Compound & Symmetry & experiment & Functional & Remark & Theoretical VBM–CBM gap [eV] \\
\hline
tetragonal SrGe3 & No. 139 & band gap = 0 eV (a metal, no gap) & DFT (r2SCAN) & - & 0.00 \\
V2SiO5 & P-1 & - & hybrid DFT (HSE06) & - & 2.96 \\
cubic TiNi2O4 & No. 227 & - & r2SCAN+U & - & 2.91 \\
orthorhombic Bi2O2S & No. 58 & - & hybrid DFT (HSE06) & - & 1.53 \\
monoclinic K2Cu(C2O4)2·4H2O & No. 14 & - & r2SCAN+rVV10 & - & 1.90 \\
cubic Zn8Te7S & No. 216 & - & r2SCAN+rVV10 & - & 1.16 \\
Cd4ZnTe5 & I-4 & Cd4ZnTe5 (alloy, F-43m): band gap = 1.57 eV (300 K, optical transmission cut-on) & G0W0 with spin-orbit coupling & - & 1.63 \\
tetragonal SnZnAg2S4 & No. 121 & - & hybrid DFT (HSE06) & - & 1.34 \\
monoclinic Ru3CaO12 & No. 9 & - & DFT (r2SCAN) & - & 0.00 \\
tetragonal PdCuS2 & No. 131 & - & hybrid DFT (HSE06) & - & 0.00 \\
rock-salt MgS & Fm-3m & - & DD-r2SCANH & - & 4.70 \\
orthorhombic SiPN3 & No. 31 & - & hybrid DFT (HSE06) & - & 5.32 \\
orthorhombic FeB2 & No. 62 & - & DFT (PBEsol) & - & 0.44 \\
rhombohedral InGeSe & No. 166 & - & QSGW & - & 1.16 \\
monoclinic LuP3O9 & No. 9 & - & hybrid DFT (HSE06) & - & 7.67 \\
monoclinic Zn3O9S2 & No. 11 & - & hybrid DFT (HSE06) & - & 5.62 \\
orthorhombic GeTe3 & No. 25 & - & hybrid DFT (HSE06) & - & 0.00 \\
double perovskite IrNiLa2O6 & - & - & r2SCAN+U & - & 0.13 \\
orthorhombic FeAsO3 & No. 62 & - & hybrid DFT (HSE06) & - & 1.76 \\
tetragonal CdBeGe2P4 & No. 82 & - & DFT (r2SCAN) & - & 1.25 \\
tetragonal SnIn2MgN4 & No. 121 & - & GW (G₀W₀@HSE06) & - & 1.66 \\
dehydroxylated pyrophyllite (Al2Si4O11) & - & - & hybrid DFT (HSE06) & - & 6.11 \\
tetragonal Th8Nd & No. 139 & - & DFT (r2SCAN) & 4f levels left out & 0.00 \\
hexagonal BeLiKH4 & No. 173 & - & hybrid DFT (HSE06) & - & 6.40 \\
tetragonal SnMnTl2Te4 & No. 121 & - & hybrid DFT (HSE06) & - & 1.08 \\
HfTe4 & P4/mcc & - & hybrid DFT (HSE06) & - & 0.00 \\
monoclinic PdP2 & No. 15 & band gap = 0.65 eV & hybrid DFT (HSE06) & - & 1.00 \\
tetragonal MoZr4C4 & No. 87 & - & DFT (r2SCAN) & - & 0.00 \\
BaCaCoN2 & C2/m & - & DFT (r2SCAN) & - & 0.40 \\
Li2InAlS4 & I-4 & - & DFT (r2SCAN) & - & 3.47 \\
orthorhombic HfY3N4 & No. 65 & - & DFT (r2SCAN) & - & 0.00 \\
orthorhombic SrO2H2 & No. 62 & - & hybrid DFT (HSE06) & - & 5.92 \\